Calculated properties

According to HSE, Sr₆CrTi₅IrV₁₁O₄₈ in #1 has a calculated energy band gap of 1.80 eV.

According to r²SCAN, the (117) surface of Y₃Ni₈Ge₈ in #123 (spin-unpolarized) has an E_surf of 1.27 J/m2.

According to HSE, ordoñezite (ZnSb₂O₆) has a calculated min. direct gap of 2.85 eV and a volumetric mass density of 6.62 g/cm^3. When it is measured, the band gap is 3.38 eV (tri-rutile, single crystal, optical absorption) and the density is 6.75 g/cm³ (tetragonal, C4 type).

At the r²SCAN+rVV10 level, Pb₃VO₄(PO₄) in #146 (spin-unpolarized) shows a volume per atom of 14.2 Å3/atom.

According to r²SCAN, the (100) surface of La2ScGaO6 in P21/c has an E_surf of 1.31 J/m2.

At the GGA-PBEsol level, KAlSi₃O₈ in #2 shows a shear modulus of elasticity of 28 GPa and a Young's modulus of elasticity of 73 GPa. In the lab, it shows a shear modulus of 27.2 GPa (microcline, literature value used as rock-model input). In the lab, KAlSi3O8 (K-feldspar) shows a Young's modulus of 61.9 GPa.

At the r²SCAN level, LiInN in P63/mmc shows a bulk modulus of 94 GPa.

At the r²SCAN level, the (071) surface of Sc₂Hf₃Ir₃Cu₂Sn₂Sb₃ in #44 (remark: may be polar) shows an E_surf of 1.75 J/m2.

According to HSE, wurtzite ZnS has a calculated energy band gap of 3.44 eV. As measured, it has a band gap of 3.91 eV (2H, 2 K, gap at Gamma).

At the r²SCAN level, the (100) surface of Ge₂Ta₂O₉ in #15 shows an E_surf of 0.93 J/m2.

According to r²SCAN, MgCdBe2Te4 in I-42m has a volume per atom of 28.2 Å3/atom.

According to r²SCAN, BiTe in #166 has an E_form of -0.18 eV atom⁻¹. In experiments on BiTe (P-3m1), the formation enthalpy is -34 kJ/mol (298 K, EMF of concentration cells).

According to r²SCAN, LuInF6 in P21/m has an E_form of -3.59 eV atom⁻¹.

According to HSE, Ag₂Au₄Ga₃Al₃O₁₂ in #10 has a calculated min. direct gap of 1.97 eV, a calculated E_g (with SOC) of 1.88 eV, a volumetric mass density of 8.88 g/cm^3 and an energy relative to competing phases of 13 meV atom⁻¹.

At the the study of adsorption in HSE06 (starting from r²SCAN's structures) level, the (0001) surface of Mg₁₂Zn₇Al₂ in #143 shows an E_ads of OH (HSE06) of -1.47 eV, a HSE06 ΔE_ads(Cl) of -1.64 eV and a HSE06 adsorption energy difference E_ads(Cl) − E_ads(OH) of -0.17 eV.

According to r²SCAN, La₃Rh₃Si₂ in #62 has a net spin moment of 0.00 Bohr magnetons per atom.

According to an estimate of Ce³⁺'s light (r²SCAN+U ΔSCF and a learned potential's force constants, scaled to measurement), Ba₂YAlO₅ in #11 has an estimated photon energy of 5d → 4f emission from trivalent cerium of 2.46 eV.

According to r²SCAN, the (121̄) surface of Zr₃O₃N₂ in #2 has an E_surf of 1.06 J/m2.

At the r²SCANh level, PbMg₂₃N₁₆ in #1 shows a calculated min. direct gap of 2.05 eV and a volumetric mass density of 3.29 g/cm^3.

According to r²SCAN, rutile-type RuO₂ has a largest atomic magnetic moment of 0.75 Bohr magnetons, a μ_0M_s of 0.00 T, an absolute spin polarisation at the Fermi level of 0.00 % and an energetic preference for ferromagnetism over the lowest-lying alternative ordering of -30 meV per magnetic atom.

At the r²SCAN level, VO in #225 shows a volume per atom of 9.9 Å3/atom. In the lab, it shows a volume of 8.74 Å³/atom (diffraction).

According to r²SCAN, the (001) surface of BaHfN₂ in #129 (remark: on (001), C next to Ba, H to Ba and N) has a r²SCAN barrier height E_b for dissociative chemisorption of gaseous CH₄ of 0.39 eV, a kinetic barrier to dissociation of surface-bound CH₄ with the r2SCAN meta-GGA of 0.52 eV and a r2SCAN transition-state energy for CH₄ dissociation of 0.39 eV.

At the r²SCAN level, Zr₂₆Ni₂₇Sn₂₆Sb in #216 shows a volumetric mass density of 7.73 g/cm^3, an energy relative to competing phases of 35 meV atom⁻¹ and a cohesive energy per atom of 5.22 eV atom⁻¹.

According to r²SCAN, the (151) surface of TiPd5In4 in Cmmm has an E_surf of 0.97 J/m2.

According to r²SCAN, CuPb₂Bi₂ in #100 has an E_form of 0.11 eV atom⁻¹.

According to HSE, LiGeSi₂As₃ in #176 has a calculated energy band gap of 1.75 eV.

At the r²SCAN+rVV10 level, CsHfReN₄ in #173 shows a shear modulus of elasticity of 24 GPa and a Young's modulus of elasticity of 59 GPa.

According to r²SCANh, NaCu₅S₃ in #63 has a calculated energy band gap of 0.78 eV. As measured, NaCu5S3 (P6322) has an optical gap of 0.49 eV (hydrothermally synthesised, diffuse reflectance).

According to r²SCAN, the (100) surface of TaVMo4 in Cmmm has an electron work function of 4.58 eV.

According to r²SCAN+U, the (001) surface of Cr₂GeSb₄O₁₃ in #2 has an ionization potential (IP) of 5.28 eV.

According to r²SCAN, Cd₃(SH)S₂Cl in #15 has a net spin moment of 0.00 Bohr magnetons per atom.

According to HSE, RbMgF₃ in #63 has a calculated energy band gap of 8.67 eV.